First-principles data

Compound	Symmetry	Theory	Volume [Å³/atom]	expt.
ZrPd	#63	revPBE+D3	18	-
Li₂PbGeS₄	#121	optB88-vdW	21	-
GdPd	Cmcm	optB86b-vdW	23	volume 22.41 Å³/atom (diffraction)
Pb₄(BO₃)₂(SO₄)	#14	revPBE	16	volume 14.55 Å³/atom (294 K, diffraction)
BaCoF₄	#36	DFT (PBEsol)	15	volume 15.02 Å³/atom (diffraction)
Tl4PbTe3	I4/mcm	vdW-DF-cx	32	volume 31.96 Å³/atom (diffraction)
karrooite (MgTi₂O₅)	#63	optB88-vdW	12	volume 11.37 Å³/atom (diffraction)
CoFe2O4	Imma	PBE0	10	-